Simulation summary

* tetragonal NaSb (space group P4/mmm, tetragonal), using the NaPb cell parameters: DFT-PBEsol wavenumber of the lowest-lying optical phonon at the Brillouin zone centre (negative if imaginary) 94.73 cm⁻¹
* β-LiAl (space group Fd3̄m, cubic), +1.5% biaxial strain parallel to (001), zero out-of-plane strain: DFT (LDA) N(E) within ~0.2 eV of EF 0.185 states/eV per atom, average electron speed at the Fermi level 5.493 10⁵ m/s
* HfVCN (space group P3m1): SevenNet-l3i5 (machine-learned potential) volume 10.6 Å^3/atom
* bct C (space group I4/mmm, tetragonal): DFT-r2SCAN Voigt–Reuss–Hill shear modulus 443.1 GPa, Hill-averaged Young's modulus 981.6 GPa, elastic stiffness coefficient c11 972.2 GPa, elastic stiffness coefficient c12 177.2 GPa, elastic stiffness coefficient c13 53.51 GPa [experiment: C (diamond, Fd-3m): shear modulus = 540 GPa (298 K, polycrystalline average), Young's modulus = 1140 GPa]
* rhombohedral InFe₃O₆ (space group R3, rhombohedral), (0001) in-plane biaxial strain of -1.5%: DFT-PBEsol magnetization M 0.50 μB per atom
* tetragonal Sr₂Cu₃O₄I₂ (space group I4/mmm, tetragonal): DFT-PBEsol volume 19.7 Å^3/atom
* MoReS₄, 2D sheet: PBE+SOC E_vac − EF 4.53 eV
* monoclinic HfPtSe₂Te₂ (space group P2/m, monoclinic), external pressure of 1 GPa: r2SCAN+D3(BJ) longest Se–X distance (X = first-shell neighbor) 2.668 Å, ΔV/V0 -3.508 %
* SbBN2 (space group Pmmn): r2SCAN+rVV10 N(E) within ~0.2 eV of EF 0.220 states/eV per atom
* orthorhombic MnNbO₄ (space group Cmmm, orthorhombic): DFT-r2SCAN (remark: not the ground state) largest on-site spin moment 3.681 μ_B
* CaLaRu2O6 (space group Fm-3m): BLYP N(E) within ~0.2 eV of EF 0.649 states/eV per atom, spin polarization near the Fermi level -33.58 %, largest on-site spin moment 0.807 μ_B
* Mn3Co3GaGe (space group P4mm), +1% uniaxial strain along [001]: DFT-PBEsol volume 11.4 Å^3/atom
* rutile WO2 (space group P42/mnm): PET-MAD-S 1.6 (machine-learned potential) volume 11.0 Å^3/atom [experiment: WO2 (P21/c): volume = 11.09 Å³/atom (diffraction)]
* orthorhombic Ta₂W₃Ge₂Si₈ (space group Fmm2, orthorhombic), (001) in-plane biaxial strain of +2%: MACE-MPA-0 (machine-learned potential) strain energy 15.96 meV atom⁻¹, mean in-plane stress (negative in compression) 8.604 GPa
* sillimanite (Al₂SiO₅): DFT-PBEsol harmonic average of the effective mass of holes over crystal directions 2.411 m_e
* rhombohedral FePd (space group R3̄m, rhombohedral): DFT-PBE volume 13.9 Å^3/atom
* tetragonal Ba₂ZrPbO₆ (space group P4/mmm, tetragonal): PW91 average electron effective mass 0.19 m_e
* orthorhombic NiGe, +0.8% uniaxial deformation along [100]: DFT-PBEsol longest Ni–X distance (X = first-shell neighbor) 2.769 Å, average transverse strain -0.280 %
* cubic NdAlO₃: DFT-PBEsol (remark: not the ground state) density 7.073 g/cm³, nearest-neighbor distance averaged over all atoms 2.014 Å, cell parameter a 3.720 Å, average of the 6 shortest interatomic distances from the Al site 1.860 Å [experiment: NdAlO3 (perovskite, R-3c): density = 6.89 g/cm³ (from unit-cell volume)]
* β-TaNO (space group P21/c), -4.5% biaxial strain in the (001) plane: DFT-PBE longest O–X distance (X = first-shell neighbor) 2.223 Å, ε⊥ (normal to the (001) plane) 3.910 %
* tetragonal Ba₂TiSnO₆ (space group P4/mmm, tetragonal), (110) in-plane biaxial strain of -2.25%: PBE0 theoretical minimum direct band gap 4.100 eV
* tetragonal Sr₂TiIrO₆ (space group P4/mmm, tetragonal): TPSS E_form -2.43 eV atom⁻¹
* rhombohedral HgIn (space group R3̄m, rhombohedral), (0001) in-plane biaxial strain of -1.2%: PET-OMAD-S (machine-learned potential) volume 24.3 Å^3/atom [experiment: unstrained HgIn (R-3m): volume = 24.25 Å³/atom (diffraction)]
* monoclinic ordered Hf₀.₅Zr₀.₅O₂ (space group Pc, monoclinic): MACE-MPA-0 (machine-learned potential) volume 12.0 Å^3/atom
* trigonal ordered Ge₀.₂₅Si₀.₇₅ (space group P3m1, trigonal): DFT-r2SCAN theoretical band gap 0.60 eV
* cubic ordered Al₀.₇₅In₀.₂₅N (space group Pm3̄m, cubic), -3% uniaxial deformation along [110]: PET-OMat-S (machine-learned potential) volume 9.6 Å^3/atom
* monoclinic ordered In₀.₂₅Ga₀.₃₇₅Al₀.₃₇₅N (space group Pm, monoclinic), (100) in-plane biaxial strain of -0.5%: DFT-PBEsol volume 11.9 Å^3/atom
* rhombohedral Y₂Ni₂BiSb (space group R3m, rhombohedral), +3% biaxial strain parallel to (0001), zero out-of-plane strain: DFT-PBE theoretical minimum direct band gap 0.922 eV
* trigonal CuGaOS (space group P3m1, trigonal): MACE-MPA-0 (machine-learned potential) elastic stiffness coefficient c44 18.01 GPa, νH 0.429
* B2AlN3 (space group P3m1): PET-OMAD-S (machine-learned potential) E_form -1.08 eV atom⁻¹
* orthorhombic Mg₂ZnO₃ (space group Immm, orthorhombic), (010) in-plane biaxial strain of -2.4%: PBE0@PBE theoretical band gap 5.74 eV
* orthorhombic YSc₃AlN₅ (space group Imm2, orthorhombic), (010) in-plane biaxial strain of -1.2%: MACE-MPA-0 (machine-learned potential) strain energy 4.513 meV atom⁻¹, mean in-plane stress (negative in compression) -5.323 GPa